Computed values

| Crystal | Space group | System | Theory | Cell volume per atom [Å^3/atom] | lab value |
|---|---|---|---|---|---|
| BaSi2 | P6/mmm | - | r²SCAN | 25.0 | volume = 26.87 Å³/atom (diffraction) |
| zinc-blende Si$_{0.5}$Ge$_{0.5}$ | F$\bar{4}$3m, cubic | - | PBE | 22.1 | - |
| TiReSi | P-62m | +2% uniaxial strain along [0001] | PBE | 14.6 | - |
| LiCuH$_{2}$ (lithium copper hydride) | I$\bar{4}$2d, tetragonal | - | MACE-MPA-0 (machine-learned potential) | 8.7 | - |
| Sn$_{2}$ZrHfO$_{6}$ (tin zirconium hafnium oxide) | Pmm2, orthorhombic | - | r²SCAN | 14.2 | - |
| W$_{2}$MoGeSi$_{5}$ | Cm, monoclinic | -3% uniaxial strain along [010] | PBE | 13.7 | - |
| ordered InP$_{0.4}$As$_{0.6}$ | R3m, rhombohedral | +0.75% biaxial strain in the (11-20) plane | PBEsol | 27.3 | - |
| Li2TiMoO6 | P4/mmm | - | CHGNet 0.3.0 (machine-learned potential) | 11.7 | - |
| Rh2S3 | R-3c | at 3 GPa | vdW-DF | 17.2 | Rh2S3 (Pbcn) at ambient pressure: volume = 15.54 Å³/atom (diffraction) |
| BiVS$_{4}$ (bismuth vanadium sulfide) | P$\bar{6}$m2, hexagonal | +1.2% uniaxial strain along [1-100] | PBE+D3(BJ) | 20.0 | - |
| PbSiC2 | P3m1 | - | PBEsol | 13.9 | - |
| Ti$_{3}$GeO$_{8}$ | P3m1, trigonal | +2% biaxial strain in the (11-20) plane | MACE-MPA-0 (machine-learned potential) | 24.2 | - |
| TaNbAsP | Cm, monoclinic | +0.75% uniaxial strain along [010] | PET-OMAD-S (machine-learned potential) | 16.4 | - |
| ordered InSb$_{0.75}$P$_{0.25}$ | P$\bar{4}$3m, cubic | - | r²SCAN | 32.7 | - |
| zinc-blende germanium carbide | - | -1% biaxial strain in the (001) plane | PBEsol | 11.7 | - |
| Hf$_{2}$CN | R$\bar{3}$m, rhombohedral | +0.75% uniaxial strain along [0001] | PBEsol | 11.8 | - |
| NaLiTi$_{2}$O$_{4}$ (sodium lithium titanium oxide) | C2/m, monoclinic | -1% biaxial strain in the (001) plane | PBEsol | 9.6 | - |
| Na$_{2}$FBr | Pmmn, orthorhombic | - | PBE | 20.3 | - |
| calcite calcium carbonate | R$\bar{3}$c, rhombohedral | - | SevenNet-l3i5 (machine-learned potential) | 12.7 | volume = 12.25 Å³/atom (297 K, diffraction) |
| Co4GeSi3 | R3 | at 4.5 GPa | AM05 | 10.6 | - |
| SnSi$_{6}$Ge$_{7}$ | C2, monoclinic | +0.5% biaxial strain in the (100) plane | PET-OMAD-S (machine-learned potential) | 22.2 | - |
| tetragonal CrB | I41/amd | - | revTPSS | 8.1 | CrB (Cmcm): volume = 8.50 Å³/atom (diffraction) |
| NaCl-type gadolinium phosphide | - | - | r2SCAN+D3(BJ) | 23.2 | - |
| ZrNbCN | R3m, rhombohedral | +1% biaxial strain in the (0001) plane | PBEsol | 11.6 | - |
| intermetallic RuCoAl$_{2}$ | P4/mmm, tetragonal | - | PBEsol | 12.3 | - |
| ordered Al$_{0.25}$In$_{0.75}$P | P$\bar{4}$3m, cubic | +1% uniaxial strain along [110] | PBEsol | 24.1 | - |
| tantalum diarsenide (TaAs$_{2}$) | C2/m, monoclinic | - | PET-OMat-S (machine-learned potential) | 18.4 | - |
| Zn$_{3}$Ge$_{2}$ (zinc germanide) | P4/mbm, tetragonal | - | PBE | 18.4 | - |
| WTiO4 | Pmmm | +3% biaxial strain in the (100) plane | PBEsol | 11.2 | - |
| TiSi$_{2}$C$_{3}$ | P3m1, trigonal | -3% biaxial strain in the (0001) plane | PET-OMat-S (machine-learned potential) | 10.9 | - |
| Ge5SSe2Te2 | P1 | Cm order with 0% unlike pairs | r²SCAN | 25.3 | - |
| TiSi3O8 | R3m | - | rigid-ion Morse (force field) | 18.5 | - |